Calculated properties

Q: What does DFT-PBE give for the (110) surface of zinc-blende ZnS (F-43m) (11.4 Å film)?
A: The electron affinity (EA) is 3.58 eV.
In experiments on it, the electron affinity is 3.8 eV ((110) face, photoemission ionisation energy minus band gap).

Task: estimate the DFT-PBE result for monoclinic ordered Mg₀.₅Zn₀.₅O (010) (Cm) (t_film = 8.2 Å).
Answer: electron affinity (EA) 3.54 eV

Q: What does PBEsol+D3(BJ) give for a two-dimensional (2D) nanosheet of rhombohedral ordered AlTe₀.₅Se₀.₅ (R3m) (2L) (remark: doubtful)?
A: The electron affinity (EA) is 4.06 eV.

Task: estimate the DFT (r2SCAN) result for a two-dimensional (2D) nanosheet of GeBi₂Te₄ (+1% in-plane biaxial strain).
Answer: electron affinity (EA) 4.21 eV

Q: What does DFT-PBEsol give for the (11-20) surface of CdZnO2 (P3m1) (16.8 Å film)?
A: The electron affinity (EA) is 5.24 eV.

Task: estimate the HSE06@PBE result for the (010) surface of Ga3AlN4 (Cm) (4.7 Å film).
Answer: electron affinity (EA) 3.54 eV

Q: What does DFT (LDA) give for hexagonal ordered Ge₀.₇₅Si₀.₂₅ (101̄0) (P6₃mc) (13.6 Å slab, dangling bonds saturated with H)?
A: The electron affinity (EA) is 3.88 eV.

Q: What does revPBE give for a two-dimensional (2D) nanosheet of MoS₂?
A: The electron affinity (EA) is 4.13 eV.

Task: estimate the HSE06@PBE result for the (10-10) surface of hexagonal InGaO3 (P63/mmc) (11.5 Å film).
Answer: electron affinity (EA) 4.67 eV

Task: estimate the RPBE+D3 result for R8 Sn (112̄0) (12.7 Å slab, dangling bonds saturated with H).
Answer: electron affinity (EA) 4.00 eV

Q: What does r2SCAN+D4 give for a two-dimensional (2D) nanosheet of monoclinic ordered In₀.₂₅Ga₀.₇₅Se (P2₁/m) (3L) (remark: doubtful)?
A: The electron affinity (EA) is 3.99 eV.

Task: estimate the rev-vdW-DF2 result for a two-dimensional (2D) nanosheet of monoclinic ordered W₀.₅Mo₀.₅Te₂ (C2/m) (2L).
Answer: electron affinity (EA) 3.98 eV

Q: What does DFT-PBEsol give for the (11-20) surface of MgSnN2 (R3m) (3.4 Å film)?
A: The electron affinity (EA) is 4.23 eV.

Task: estimate the optB88-vdW result for trigonal Cd₂HgSeTe₂ (112̄0) (P3m1) (t_film = 9.0 Å).
Answer: electron affinity (EA) 4.54 eV

Task: estimate the DFT-PBEsol result for rock-salt LiF (110) (t_film = 15.6 Å).
Answer: electron affinity (EA) 0.95 eV
Experimentally, LiF (Fm-3m) has an electron affinity of 1 eV (nanostructure, 15 nm nanocrystalline film on Si(001), not epitaxial, (e).

Task: estimate the hybrid DFT (HSE06) result for a two-dimensional (2D) nanosheet of trigonal ordered In₀.₅Ga₀.₅Se₀.₅Te₀.₅ (P3m1) (1-layer-thick film) (remark: doubtful).
Answer: electron affinity (EA) 3.35 eV

Task: estimate the DFT-PBEsol result for diamond cubic Si (001) (Fd3̄m) (12.2 Å slab, dangling bonds saturated with H).
Answer: electron affinity (EA) 3.97 eV

Q: What does DFT (LDA) give for a sheet of molysite (FeCl3) (R-3) (2 layers) (remark: not the ground state)?
A: The electron affinity (EA) is 6.89 eV.

Task: estimate the DFT-PBEsol result for monoclinic Sn₂SiGe₃ (010) (Cm) (6.3 Å slab, dangling bonds saturated with H).
Answer: electron affinity (EA) 3.47 eV

Q: What does HSE06@PBE give for a two-dimensional (2D) nanosheet of monoclinic ordered H₂Cd₀.₅Zn₀.₅O₂ (P2/m) (2L)?
A: The electron affinity (EA) is 1.58 eV.

Q: What does DFT (LDA) give for a two-dimensional (2D) nanosheet of PbSnS₃ (remark: doubtful)?
A: The electron affinity (EA) is 6.20 eV.

Q: What does PBE+D3(BJ) give for a two-dimensional (2D) nanosheet of monoclinic ordered GeAs₀.₅P₀.₅ (Cm) (1-layer-thick film)?
A: The electron affinity (EA) is 3.84 eV.

Q: What does hybrid DFT (HSE06) give for tetragonal GeSe₂ (110) (I4̄2d) (t_film = 10.7 Å)?
A: The electron affinity (EA) is 4.47 eV.

Task: estimate the HSE06@PBE result for hexagonal ZnTe (112̄0) (P6₃mc) (t_film = 4.2 Å).
Answer: electron affinity (EA) 2.53 eV
As measured, ZnTe (cubic, F-43m) has an electron affinity of 3.53 eV (298 K).